Crystal, Symmetry, System, Method, Remark, Result, experimental value
NiCoSi4, "P4/mmm, No. 123", "neutral nickel antisite on the cobalt site, vs. pure elements, 24 atoms/cell", DFT-PBE, doubtful: it includes the strain energy of another functional's geometry, formation energy E_f 0.30 eV, -
NiTe, -, "(10-10) slab, ~10 Å thick, outermost Te replaced by S", SCAN, -, DOS near EF (about ±0.2 eV) 0.589 states/eV per atom, -
BiY2O2, "I4/mmm, No. 139", "substitutional fluorine impurity at the oxygen site, -0.75% biaxial strain in the (001) plane (indexed on the ordered cell), 1 in 10", SevenNet-0 (machine-learned potential), -, energy of substitution 0.32 eV, -
BiSbSeTe2, -, two-dimensional crystal, PBE+D3, -, electron affinity χ 4.38 eV, -
GaInSc2O6, "P-3m1, No. 164", -, MACE-MPA-0 (machine-learned potential), -, E_form -2.63 eV per atom, -
SnRb2BrCl5, "I4mm, No. 107", -, DFT-PBEsol, -, E_form -1.52 eV per atom, -
fluorite-type ScH2, "Fm-3m, No. 225", "substitutional oxygen impurity at the hydrogen site, dopant: O, 6.25%", DFT (LDA), -, DOS near EF (about ±0.4 eV) 0.254 states/eV per atom, -
SnGe2SiO8, C2/m, "neutral O interstitial, 36-atom cell, from the pure elements", DFT-PBE, doubtful: it includes the strain energy of another functional's geometry, formation energy E_f 2.74 eV, -
Ti3GeO8, P2/m, "neutral O vacancy (site 4 of 4), 48-atom cell", DFT (r2SCAN), -, total spin moment ms of the cell 0.000 Bohr magnetons; highest spin moment of any atom 0.254 Bohr magnetons, -
Co2VTiSi2(010) surface, "P2_1/m, No. 11", d_slab = 7.2 Å, DFT-PBE, -, WF 4.62 eV, -
Al2GaIn5P8, "Fmm2, No. 42", -, SevenNet-l3i5 (machine-learned potential), -, V/N 24.3 A^3/atom, -
TaHfC2, "R-3m, No. 166", "substitutional boron impurity at the carbon site, substituted fraction x = 1/14", DFT-PBE, -, cell parameter a 3.224 Å; cell parameter along the c axis 15.87 Å; mean dopant–neighbour distance over the 6 closest atoms 2.303 Å; relative change in mean atomic volume 0.654 %, -
M'-TaYO4, "P2/c, No. 13", -, DFT-PBE, -, V/N 12.5 A^3/atom, volume 12.21 Å³/atom (diffraction)
SnGeSe2, "Pmc2_1, No. 26", "two-dimensional crystal, 1 layer thick", DFT (LDA), doubtful, IP 4.58 eV, -
FeSb2, "Pnnm, No. 58", -, DFT-PBE, doubtful, DOS near EF (about ±0.2 eV) 0.533 states/eV per atom, -
MoHfN2(11-20) surface, "P-6m2, No. 187", d_slab = 6.0 Å, DFT-PBE, -, γ_surf 1.52 J m-2, -
Hg2CdS3, "P3m1, No. 156", "substitutional lithium impurity at the cadmium site, substituted fraction x = 1/4", DFT-PBE, -, cell parameter a 4.201 Å; cell parameter along the c axis 10.25 Å; mean dopant–neighbour distance over the 4 closest atoms 2.460 Å; relative change in mean atomic volume -2.359 %, -
rutile HfO2, P42/mnm, "(001) surface, 6.4 Å film", HSEsol, -, IP 7.64 eV, -
low cristobalite (SiO2), -, "(001) surface, d_slab = 6.9 Å", DFT-PBE, -, IP 7.91 eV, SiO2 (amorphous): ionisation energy 9.4 eV
CaGe, Cmcm, "(001) surface, 15.7 Å film", DFT (LDA), -, γ_surf 0.88 J m-2, -
Au2Rb2I3Cl3, "P1, No. 1", -, PET-OMat-S+D3(BJ) (machine-learned potential), -, GH 3.28 GPa; VRH-averaged elastic modulus E 8.91 GPa; maximum phonon frequency at Γ (simulation cell) 319.3 cm-1; enthalpy of mixing ΔH_mix from the C2/m end members RbAuI3 and RbAuCl3 5.881 meV per atom; Poisson's ratio (Voigt–Reuss–Hill average) 0.360; polycrystalline longitudinal elastic wave velocity vl 1.726 km/s, -
In3GaSbBi3, Pmm2, "Sn substituting for In (site 2 of 3), 16.7% Sn", r2SCAN+D3(BJ), -, DOS near EF (about ±0.4 eV) 0.291 states/eV per atom, -
AgPS3, C2/m, "(110) surface, 22.6 Å film", vdW-DF-cx, -, calculated minimum vertical band gap 1.568 eV, -
NaYF4, R-3m, "(11-20) surface, 3.8 Å film", vdW-DF, -, electron affinity χ 1.61 eV, -
MgKP, "P4/nmm, No. 129", "neutral phosphorus self-interstitial, vs. pure elements, 24 atoms/cell", DFT-PBEsol, -, formation energy E_f 1.83 eV, -
InZnScO4(11-20) surface, "R3m, No. 160", d_slab = 6.8 Å, SevenNet-0 (machine-learned potential), -, γ_surf 0.95 J m-2, -
Bi2BrCl2I3, -, two-dimensional crystal, LAK, doubtful, electron affinity χ 3.82 eV, -
Pt2GeSi(100) surface, "Pmn2_1, No. 31", d_slab = 3.7 Å, PET-OMAD-S (machine-learned potential), -, γ_surf 1.16 J m-2, -
SrZrAl2Ge2, Imm2, "(010) surface, 8.5 Å film", PET-OMAD-S (machine-learned potential), -, γ_surf 0.80 J m-2, -
GaAlSc, "Imma, No. 74", -, PET-OMAD-S (machine-learned potential), -, E_form -0.54 eV per atom, -
Ti2Te2P, R-3m, -, optB88-vdW, -, DOS near EF (about ±0.2 eV) 0.474 states/eV per atom, -
Ruddlesden-Popper ZrBa2O4(001) surface, "I4/mmm, No. 139", d_slab = 13.4 Å, vdW-DF-cx, doubtful: it includes the strain energy of another functional's geometry, γ_surf 0.78 J m-2, -